Calculated properties

beta-Sn in I4₁/amd, +0.8% biaxial strain in the (100) plane / r2SCAN / average volume per atom: 27.8 Å³ per atom; vs lab value: unstrained Sn (I41/amd): volume = 27.05 Å³/atom (diffraction)